Calculated properties

Calculations on orthorhombic KSn2I4Br (No. 63) with HSE yield a calculated least direct gap of 1.87 eV.
With HSE, we obtain for monoclinic CsTaAs2 (cesium tantalum arsenide) (No. 15) a calculated least direct gap of 0.25 eV.
Calculations on monoclinic Tm2TiO5 (thulium titanium oxide) (No. 15) with HSE (remark: 4f levels left out) yield a calculated least direct gap of 6.05 eV.
Calculations on cubic lanthanum(III) oxide (No. 206) with HSE yield a calculated least direct gap of 5.09 eV. As measured, La2O3 (C-form, Ia-3) has an optical gap of 5.6 eV (film, onset of strong absorption, UV absorption edge).
Calculations on hexagonal carborundum (No. 184) with HSE yield a calculated least direct gap of 3.78 eV, a density of 2.62 g/cm³ and an energy above competing phases of 259 meV/atom. When SiC (cubic, F-43m) is measured, the smallest direct gap is 6.0 eV (300 K). When SiC (hexagonal, P63mc) is measured, the density is 3.2 g/cm³ (300 K).
With HSE, we obtain for Ba2BiRhO5 (Cmcm) a calculated least direct gap of 1.03 eV and a calculated band gap with spin-orbit coupling of 0.98 eV.
Calculations on Ac2O3 (Pnma) with HSE yield a calculated least direct gap of 4.02 eV.
Calculations on monoclinic Ag2ZnSiS4 (No. 7) with HSE yield a calculated least direct gap of 3.04 eV, a calculated band gap with spin-orbit coupling of 2.92 eV, a density of 4.29 g/cm³ and an energy above competing phases of -20 meV/atom. Experiment gives it a band gap of 3.28 eV (monoclinic, direct), an optical gap of 3.28 eV and a density of 4.366 g/cm³ (monoclinic, calculated from X-ray cell).
Calculations on tetragonal Na2PdSnSe4 (sodium palladium tin selenide) (No. 140) with HSE yield a calculated least direct gap of 2.08 eV and a calculated band gap with spin-orbit coupling of 1.79 eV.
With HSE, we obtain for magnesium aluminum oxide spinel (No. 227) a calculated least direct gap of 7.22 eV, a density of 3.59 g/cm³ and an energy above competing phases of -47 meV/atom. As measured, MgAl2O4 (Fd-3m) has a density of 3.6 g/cm³ (spinel, 296 K).
Calculations on orthorhombic LiMgBeSi2B11 (No. 36) with HSE yield a calculated least direct gap of 2.52 eV.
With HSE, we obtain for rhombohedral Ba3IrO6 (barium iridium oxide) (No. 167) a calculated least direct gap of 2.30 eV.
Calculations on Bi8O13 (P1) with HSE yield a calculated least direct gap of 2.54 eV.
With HSE, we obtain for monoclinic Ba2Sr2ZrW3O6N6 (No. 9) a calculated least direct gap of 3.20 eV and a calculated band gap with spin-orbit coupling of 1.72 eV.
With HSE06+D3, we obtain for monoclinic B2SeS (No. 10) a calculated least direct gap of 2.80 eV, a calculated band gap with spin-orbit coupling of 2.46 eV, a density of 3.85 g/cm³ and an energy above competing phases of 18 meV/atom.
With HSE, we obtain for monoclinic MgZn4O5 (magnesium zinc oxide) (No. 4) a calculated least direct gap of 3.08 eV. Experiment gives Zn0.8Mg0.2O (alloy, Fm-3m) a smallest direct gap of 4.73 eV (film, abstract says band gap).